Calculated properties

r2SCAN meta-GGA gives Co₃FeSe₈ (space group R-3) a volumetric mass density of 7.13 g/cm3, a formation energy ΔEcp relative to the most competing phases of 21 meV per atom, a cohesive energy per atom of 3.56 eV/atom and a DOS(EF) of 0.31 per eV per atom.
BEEF-vdW gives C15 LaAl₂ a volumetric mass density of 4.76 g/cm3 and a DOS(EF) of 0.68 per eV per atom. As measured, LaAl2 (Fd-3m) has a density of 4.74 g/cm³ (X-ray density).
AFQMC on cohesion (with the RPA's size correction) predicts that zinc-blende CuCl (space group F-43m) has a cohesive energy from auxiliary-field quantum Monte Carlo of 3.16 eV/atom and a correlation fraction of the cohesive energy (E_coh^corr/E_coh) of 40 %. Measurements on it find a cohesive energy of 143 kcal/mol.
r2SCAN meta-GGA predicts that WMo2B2 (space group Cmmm) has a net magnetization of 0.00 Bohr magnetons per atom.
DFT (PBEsol) gives LuIr₂B₂ (space group Fddd) a fully quasi-harmonic average linear thermal expansivity at 300 K using the PBEsol functional of 7.1 ppm/K and a PBEsol share of the thermal expansion from γ > 0 modes offset by γ < 0 modes at 300 K of 0.0 %.
HSE06 hybrid DFT predicts that BaPbCu₄O₄ (space group P2/c) has a calculated E_gap of 2.35 eV.
HSE06 hybrid DFT gives PbBiO₂Br (space group P4/mmm) a calculated E_gap of 1.39 eV. Measurements on PbBiO2Br (alloy, I4/mmm) find a band gap of 2.47 eV (optical absorption edge).
r2SCAN+rVV10 predicts that Tl₂Au₂SnS₄ (space group Ibam) has a mean atomic volume of 25.1 Å³/atom.
HSE06 hybrid DFT gives Na2AgCu3O6 (space group C2/m) a calculated Eg (direct) of 1.50 eV.
DFT (PBE) predicts that CoPt₂ (space group I4/mcm) has a mean atomic volume of 14.6 Å³/atom.
DFT (PBEsol) gives Hf₃Zr₃N (space group P31m) a heat of formation of -0.57 eV/atom.
r2SCAN meta-GGA gives LiTlCuFeSe₃ (space group Pma2) a heat of formation of -0.59 eV/atom.
r2SCAN meta-GGA gives CoAu₂Ga₆ (space group I4/mmm) a mean atomic volume of 17.3 Å³/atom.
optB86b-vdW gives Lu₂SnBr₈ (space group P2) a calculated Eg (direct) of 2.83 eV.
r2SCAN meta-GGA gives Pd(BF4)F3 (space group P3m1) a decomposition energy per F₂ released of 1.76 eV per molecule and a relative mass loss Δm/m0 for the first F₂ release step of 7.6 %.
r2SCAN+U predicts that LiCoSbO₄ (space group P31m) has a heat of formation of -1.59 eV/atom.